Task: estimate the PBEsol+SOC result for KSnH (P21/m).
Answer: volume 26.6 Å³/atom

Task: estimate the HSE result for CdZn5S4Te2 (Cm, monoclinic).
Answer: volume 23.7 Å³/atom

Q: What does r²SCAN give for Ag2O (P42/mnm)?
A: The volume is 15.8 Å³/atom.
Experimentally, Ag2O (Pn-3m) has a volume of 17.98 Å³/atom (diffraction).

Task: estimate the GGA-PBEsol result for NbMoCuAl3 (R3m, rhombohedral).
Answer: volume 14.3 Å³/atom

Task: estimate the r²SCAN result for molybdenum monoarsenide (Cmcm, orthorhombic).
Answer: volume 16.6 Å³/atom

Task: estimate the PET-OMat-S (machine-learned potential) result for IrPt2 (I4/mmm, tetragonal).
Answer: volume 15.3 Å³/atom

Task: estimate the r²SCAN result for rock-salt BaTe (Fm-3m) (+0.75% biaxial strain in the (001) plane).
Answer: volume 44.6 Å³/atom
In experiments on unstrained BaTe (Fm-3m), the volume is 42.62 Å³/atom (diffraction).

Task: estimate the GGA-PBEsol result for Li2AgPS4 (I-42m, tetragonal).
Answer: volume 19.4 Å³/atom

Task: estimate the PBEsol0 result for Sn7S3Se4 (R3m, rhombohedral).
Answer: volume 25.1 Å³/atom

Task: estimate the AM05 result for SnZrCl6 (R-3, rhombohedral).
Answer: volume 29.1 Å³/atom

Q: What does GGA-PBEsol give for Ge4TeSeS4 (P1)?
A: The volume is 32.2 Å³/atom.

Q: What does r²SCAN give for Cu8Ga (I4/mmm, tetragonal)?
A: The volume is 11.8 Å³/atom.